crystal, symmetry, system, measured, theory, volume per atom [Å³ per atom]
ordered Mg0.25Zn0.75O, "R-3m, no. 166", -, -, PBE, 10.0
AlGa2BP4, "Pm, no. 6", -3% equibiaxial strain in (001), -, RPBE+D3, 17.6
GaIn2NAs2, "Imm2, no. 44", +2.4% equibiaxial strain in (010), -, LDA, 21.7
NbAl2, I4/mmm, -, -, r2SCAN, 16.3
SiO2, "P6222, no. 180", uniaxial strain ∥ [1-100]: +1.5%, unstrained SiO2 (P6222): volume 13.23 Å³/atom (diffraction), non-SCC DFTB (tight binding), 13.1
ordered GaSb0.75As0.25, "P-43m, no. 215", -, -, PBE, 28.4
Ta3VO10, Pm, -3% uniaxial strain along [010], -, PET-OMat-S (machine-learned potential), 13.6
ZnLa, "Pm-3m, no. 221", -, volume 26.37 Å³/atom (diffraction), PBE, 26.7